{"compound": "ZnPdRuBa₂", "space_group": "Imm2", "method": "vdW-DF2", "density of states within about 0.2 eV of the Fermi level [states/eV per atom]": 0.525}
{"compound": "YN2", "space_group": "Fm-3m", "method": "PBEsol+SOC", "density of states within about 0.2 eV of the Fermi level [states/eV per atom]": 1.173}
{"compound": "SnNi₂La₂SiAs₂", "space_group": "P4mm", "method": "r2SCAN-L", "density of states within about 0.2 eV of the Fermi level [states/eV per atom]": 0.600}
{"compound": "NiPtFeMn", "space_group": "P4mm", "system": "under 12 GPa", "method": "WC", "remark": "not the ground state; doubtful: the cell's symmetry or starting geometry may have kept it from a lower structure", "density of states within about 0.2 eV of the Fermi level [states/eV per atom]": 1.282, "mean Fermi velocity [10⁵ m/s]": 2.238, "spin polarisation near the Fermi level [%]": 15.53, "largest spin moment on one atom [μB]": 2.128}
{"compound": "GaCrMoC", "space_group": "P3̄m1", "method": "vdW-DF3-opt2", "density of states within about 0.2 eV of the Fermi level [states/eV per atom]": 0.781}
{"compound": "RbGeTe₂", "space_group": "I4/mcm", "method": "optB86b-vdW", "density of states within about 0.2 eV of the Fermi level [states/eV per atom]": 0.311}
{"compound": "BaPdPO6", "space_group": "P312", "method": "TM", "remark": "doubtful: the average over energy may be far from the value at the Fermi level itself, and can even change the other way", "density of states within about 0.2 eV of the Fermi level [states/eV per atom]": 0.574}
{"compound": "Pd₃LaGe", "space_group": "Imma", "method": "rev-vdW-DF2", "density of states within about 0.2 eV of the Fermi level [states/eV per atom]": 0.553}
{"compound": "CuAu₃Re", "space_group": "C2/c", "method": "GGA-PBEsol", "density of states within about 0.2 eV of the Fermi level [states/eV per atom]": 0.821, "spin polarisation near the Fermi level [%]": 1.87, "largest spin moment on one atom [μB]": 0.996}
{"compound": "Ni₂MoCrTi₄", "space_group": "P4/mmm", "method": "MS-B86bl", "remark": "doubtful: the cells may be in different spin or electronic states, so their differences needn't come from the stated change", "density of states within about 0.2 eV of the Fermi level [states/eV per atom]": 0.902}
{"compound": "B2 AuTi", "method": "HSE", "density of states within about 0.2 eV of the Fermi level [states/eV per atom]": 0.454, "spin polarisation near the Fermi level [%]": 7.28, "largest spin moment on one atom [μB]": 1.007, "measured": "AuTi (orthorhombic Pmma): ordered moment = 0.15 μB (for Ti, neutron diffraction)"}
{"compound": "Pt5CuP", "space_group": "P4/mmm", "method": "HSE12s", "density of states within about 0.2 eV of the Fermi level [states/eV per atom]": 0.508}
{"compound": "Cu2GeP2", "space_group": "I-42d", "system": "on the lattice of Cu2SiP2", "method": "PBEsol+D3(BJ)", "density of states within about 0.2 eV of the Fermi level [states/eV per atom]": 0.037}
{"compound": "Tl8Al", "space_group": "I4/mmm", "method": "r²SCAN", "density of states within about 0.2 eV of the Fermi level [states/eV per atom]": 0.469, "shear modulus (Hill average) [GPa]": 4.81, "Young's modulus (Hill average) [GPa]": 13.76, "elastic constant C11 [GPa]": 35.01, "elastic constant C12 [GPa]": 32.71, "elastic constant C13 [GPa]": 29.24}
{"compound": "PbCu₇", "space_group": "I4/mmm", "method": "HISS", "remark": "doubtful: it relaxed to a cell whose proportions differ from the given one's by over 8%", "density of states within about 0.2 eV of the Fermi level [states/eV per atom]": 0.214, "shear modulus (Hill average) [GPa]": 18.71, "Young's modulus (Hill average) [GPa]": 53.00, "elastic constant C11 [GPa]": 143.7, "elastic constant C12 [GPa]": 69.48, "elastic constant C13 [GPa]": 105.0}
{"compound": "PdNiAu6", "space_group": "I4/mmm", "method": "r²SCAN", "density of states within about 0.2 eV of the Fermi level [states/eV per atom]": 0.447}
{"compound": "Cr₃C₂", "space_group": "P4/mbm", "system": "+0.5% isotropic strain within the (110) plane", "method": "OFR2", "density of states within about 0.2 eV of the Fermi level [states/eV per atom]": 0.917, "energy relative to the unstrained cell [meV/atom]": 0.625, "mean in-plane stress, positive in tension [GPa]": 2.686}
{"compound": "ordered W₀.₅Mo₀.₅N", "space_group": "P6̄m2", "method": "DFT-LDA", "density of states within about 0.2 eV of the Fermi level [states/eV per atom]": 0.535, "mean Fermi velocity [10⁵ m/s]": 6.178}
{"compound": "YLaSbP", "space_group": "R3m", "method": "r²SCAN", "density of states within about 0.2 eV of the Fermi level [states/eV per atom]": 0.113, "shear modulus (Hill average) [GPa]": 42.14, "Young's modulus (Hill average) [GPa]": 105.1, "elastic constant C11 [GPa]": 118.5, "elastic constant C12 [GPa]": 37.27, "elastic constant C13 [GPa]": 49.25}
{"compound": "bcc Si", "space_group": "Im3̄m", "method": "HSE", "density of states within about 0.2 eV of the Fermi level [states/eV per atom]": 0.386, "mean Fermi velocity [10⁵ m/s]": 21.17}
{"compound": "rock-salt HgSe", "space_group": "Fm3̄m", "method": "r²SCAN", "density of states within about 0.2 eV of the Fermi level [states/eV per atom]": 0.499, "mean Fermi velocity [10⁵ m/s]": 6.159, "energy relative to the P63/mmc structure [meV/atom]": 29.64}
{"compound": "AgYHfMg", "space_group": "P4mm", "system": "constrained to the MgHfZrAg lattice", "method": "r²SCAN", "density of states within about 0.2 eV of the Fermi level [states/eV per atom]": 1.050, "mean Fermi velocity [10⁵ m/s]": 2.841}
{"compound": "CoRuIrMgC", "space_group": "Pmmm", "method": "DFT-LDA", "density of states within about 0.2 eV of the Fermi level [states/eV per atom]": 0.717, "shear modulus (Hill average) [GPa]": 144.3, "Young's modulus (Hill average) [GPa]": 363.9, "Poisson's ratio (Hill average)": 0.261, "longitudinal speed of sound in a polycrystal [km/s]": 6.436, "transverse speed of sound in a polycrystal [km/s]": 3.659}
{"compound": "IrScSi₃", "space_group": "I4mm", "method": "r²SCAN", "density of states within about 0.2 eV of the Fermi level [states/eV per atom]": 0.281}